{"compound": "Li2LaCu2Si2", "space_group": "R-3m", "method": "DFT-r2SCAN", "resistivity ρ at 300 K [μΩ-cm]": 16.6}
{"compound": "MoPtAl", "space_group": "F-43m", "method": "DFT-r2SCAN", "crystallographic density Dx [g/cm^3]": 9.92, "energy relative to the most stable decomposition products [meV atom⁻¹]": 488, "cohesive energy (E_coh) [eV/atom]": 5.22, "N(EF) [per eV per atom]": 0.59}
{"compound": "CaCu2Si2", "space_group": "I4/mmm", "method": "DFT-r2SCAN", "V/N [Å^3/atom]": 16.0, "expt.": "volume 16.32 Å³/atom (diffraction)"}
{"compound": "RbCaBi", "space_group": "P4/nmm", "method": "DFT-r2SCAN", "r2SCAN-calculated ε_inf": 6.07}
{"compound": "half-Heusler MgCuSb", "space_group": "F-43m", "method": "DFT-r2SCAN", "solar-weighted absorptance of a planar surface [%]": 57, "plasmonic FOM (−Re ε/Im ε) at 250 nm": 0.84, "reflectivity R(λ = 250 nm) [%]": 61, "visible light transmittance of a film 10 nm thick [%]": 24}
{"compound": "CsAs4F13", "space_group": "I-4", "method": "DFT-r2SCAN", "computed band gap [eV]": 5.84}
{"compound": "Cr2S3", "space_group": "C2/m", "method": "r2SCAN+rVV10", "maximum local magnetic moment [Bohr magnetons]": 2.77, "saturation magnetization [T]": 0.00, "E(lowest non-FM order) − E(FM) [meV per magnetic atom]": -25, "expt.": "Cr2S3 (β, R-3): ordered moment 1.82 μB (for Cr, 4.2 K, Cr III site)"}
{"compound": "LuOI", "space_group": "C2/m", "method": "r2SCAN+D4", "enthalpy of formation [eV/atom]": -2.95}